According to PET-MAD-S 1.6 (machine-learned potential), monoclinic HfO₂ ([100] axis strained uniaxially by -3.6%) has an atomic volume of 11.4 A^3/atom. Experimentally, unstrained HfO2 (P21/c) has a volume of 11.53 Å³/atom (diffraction).

At the r2SCAN level, Sn6O in P-31m shows an atomic volume of 24.3 A^3/atom.

According to MACE-MPA-0 (machine-learned potential), In₄SbPBi₂ in I4̄ (biaxially strained by +2% in the (001) plane) has an atomic volume of 35.4 A^3/atom.

According to MS1, SrS in R3m has an atomic volume of 28.2 A^3/atom. When SrS (Fm-3m) is measured, the volume is 27.27 Å³/atom (diffraction).